Simulation summary

## cubic TlMnCl3
vdW-DF-cx results
formation energy: -1.18 eV/atom

## D024 TiPd3 in P63/mmc
LAK results
formation energy: -0.51 eV/atom
measured: formation enthalpy -260 kJ/mol